DFT results

Within r²SCAN, Sr2Rh4Sb3As in P-4m2, tetragonal is found to have a V/N of 21.4 Å³/atom.
Pd2CuGa8 in C2/m, monoclinic was studied in r²SCAN, where its V/N equals 17.0 Å³/atom.
Within r²SCAN, FePd9Bi2 in P4/mmm, tetragonal is found to have a V/N of 16.3 Å³/atom.
Hg5S4Cl2 in Cm, monoclinic was studied in r2SCAN+rVV10, where its V/N equals 26.5 Å³/atom.
Within r2SCAN+rVV10, CsAmI3 in Cmcm, orthorhombic is found to have a V/N of 45.1 Å³/atom.
RbNdW2O8 in C2/c, monoclinic was studied in r²SCAN, where its V/N equals 14.1 Å³/atom.
Ti3Pd4Al2 in C2/m, monoclinic was studied in r²SCAN, where its V/N equals 15.2 Å³/atom.
Within r²SCAN, Sr5Ag2F12 in C2/m is found to have a V/N of 16.8 Å³/atom.
In experiments on Ni3Bi2S2 (C2/m), the volume is 18.28 Å³/atom (diffraction). Ni3Bi2S2 in R-3m, rhombohedral was studied in r²SCAN, where its V/N equals 18.0 Å³/atom.
Within r²SCAN, BaCrIO6 in P312, trigonal is found to have a V/N of 14.9 Å³/atom.
Within r2SCAN+U, RbCo2O4 in Pmmn, orthorhombic is found to have a V/N of 13.0 Å³/atom.
Within r2SCAN+U, RbTl2NpBr6 in P21/c, monoclinic is found to have a V/N of 38.9 Å³/atom.
La4ON3 in Pm-3m, cubic was studied in r²SCAN, where its V/N equals 18.2 Å³/atom.
Ba2CuAgSb2 in P-6m2 was studied in r2SCAN+rVV10, where its V/N equals 30.1 Å³/atom.
Within r²SCAN, Eu2VMoO8 in I-4, tetragonal is found to have a V/N of 13.2 Å³/atom.
Within r²SCAN, Sc4RuAl in C2/c, monoclinic is found to have a V/N of 21.8 Å³/atom.